* ordered Cd<sub>0.25</sub>Mg<sub>0.75</sub>S<sub>0.5</sub>Te<sub>0.5</sub> (space group #6), under biaxial strain of +0.75% in the (001) plane: PBEsol (remark: without LO-TO splitting) top optical phonon 343 cm-1
* Ag<sub>4</sub>Hg (space group #71): HSE06 (remark: without LO-TO splitting) top optical phonon 138 cm-1
* KTlH<sub>2</sub>Cl<sub>4</sub> (space group #97): r²SCAN (remark: without LO-TO splitting) top optical phonon 853 cm-1
* Cs<sub>3</sub>Au<sub>2</sub>Cl (space group #71): vdW-DF3-opt1 (remark: without LO-TO splitting) top optical phonon 119 cm-1
* ordered Mg<sub>0.25</sub>Zn<sub>0.75</sub>Te (space group #156): r²SCAN (remark: without LO-TO splitting) top optical phonon 282 cm-1
* SrCuSb (space group #187): MACE-MPA-0 (machine-learned potential) (remark: without LO-TO splitting) top optical phonon 165 cm-1
* BaCd<sub>2</sub>Pb<sub>3</sub>S<sub>6</sub> (space group #12): MACE-MPA-0+D3(BJ) (machine-learned potential) (remark: without LO-TO splitting) top optical phonon 255 cm-1
* L10 AuCu (space group #123), ε = -2.4% along [001], all other strain components zero: r²SCAN (remark: without LO-TO splitting) top optical phonon 206 cm-1
* Si5C2Ge3 (space group R3m), at 4 GPa: r²SCAN (remark: without LO-TO splitting) top optical phonon 759 cm-1
* NaLiTe (space group P42/mmc): PBEsol (remark: without LO-TO splitting) top optical phonon 296 cm-1
* D022 NbAl<sub>3</sub> (space group #139), -1% uniaxial strain parallel to [100]: r²SCAN (remark: without LO-TO splitting) top optical phonon 371 cm-1
* Cd<sub>2</sub>Hg<sub>4</sub>STe<sub>5</sub> (space group #156), +1% uniaxial strain parallel to [1-100]: PET-MAD-S 1.6 (machine-learned potential) (remark: without LO-TO splitting) top optical phonon 255 cm-1
* Ca<sub>2</sub>HgCuP<sub>2</sub> (space group #187): vdW-DF2 (remark: doubtful: it relaxed to a cell whose proportions differ from the given one's by over 8%; without LO-TO splitting) top optical phonon 219 cm-1
* SnGeBi<sub>2</sub>Te<sub>5</sub> (space group #160), +0.8% uniaxial strain parallel to [1-100]: r²SCAN+rVV10 (remark: without LO-TO splitting) top optical phonon 174 cm-1
* Rb<sub>2</sub>RuBr<sub>6</sub> (space group #225): PBEsol (remark: without LO-TO splitting) top optical phonon 244 cm-1
* ordered Sr<sub>0.5</sub>Ca<sub>0.5</sub>SO<sub>4</sub> (space group #164): r²SCAN (remark: without LO-TO splitting) top optical phonon 1203 cm-1
* tetragonal double perovskite Ba<sub>2</sub>YTaO<sub>6</sub>: PET-MAD-S 1.6 (machine-learned potential) (remark: without LO-TO splitting) top optical phonon 798 cm-1
* NiAu<sub>4</sub>In (space group #123), at the lattice parameters of NiAu<sub>4</sub>Ag: PBEsol (remark: without LO-TO splitting) top optical phonon 233 cm-1
* MgRh<sub>5</sub> (space group #155), under biaxial strain of -2.4% in the (0001) plane: PET-OMat-S (machine-learned potential) (remark: without LO-TO splitting) top optical phonon 336 cm-1
* AgC<sub>2</sub>N<sub>3</sub> (space group #62), -2% uniaxial strain parallel to [001]: PBEsol (remark: doubtful: the cell isn't fully relaxed; without LO-TO splitting) top optical phonon 2337 cm-1
* MnSe<sub>2</sub> (space group #194): rVV10 (remark: not the ground state; doubtful: it relaxed to a cell whose proportions differ from the given one's by over 8%; without LO-TO splitting) top optical phonon 298 cm-1
* GeFBr (space group #12): r²SCAN+rVV10 (remark: without LO-TO splitting) top optical phonon 506 cm-1
* KLi2Sb (space group R-3m): LDA (remark: without LO-TO splitting) top optical phonon 402 cm-1
* Ta<sub>2</sub>WNbC<sub>4</sub> (space group #65): MACE-MPA-0 (machine-learned potential) (remark: without LO-TO splitting) top optical phonon 651 cm-1
* RbScCdF<sub>6</sub> (space group #149): PBEsol (remark: without LO-TO splitting) top optical phonon 473 cm-1
* α-NiS (space group #194): r²SCAN (remark: without LO-TO splitting) top optical phonon 295 cm-1; vs lab value: NiS (R3m): highest zone-centre phonon 370 cm⁻¹ (Raman)
* SrPtTeO<sub>6</sub> (space group #149): r²SCAN+D3(BJ) (remark: without LO-TO splitting) top optical phonon 682 cm-1
* CaAu<sub>2</sub>GeS<sub>4</sub> (space group #23), at the lattice parameters of CaAg<sub>2</sub>GeS<sub>4</sub>: PBEsol (remark: without LO-TO splitting) top optical phonon 371 cm-1
* InMnP (space group #129): HSE06 (remark: without LO-TO splitting) top optical phonon 361 cm-1
* LiCuHfBr<sub>6</sub> (space group #146), [1-100]–[0001] shear strain: +0.75%: rVV10 (remark: without LO-TO splitting) top optical phonon 240 cm-1
* YVO<sub>4</sub> (space group #125): PET-OMAD-S (machine-learned potential) (remark: without LO-TO splitting) top optical phonon 789 cm-1; vs lab value: YVO4 (I41/amd): highest zone-centre phonon 891 cm⁻¹ (powder, FT-Raman)
* NaLaVO<sub>4</sub> (space group #129), -2.25% uniaxial strain parallel to [001]: PBEsol (remark: not the ground state; without LO-TO splitting) top optical phonon 895 cm-1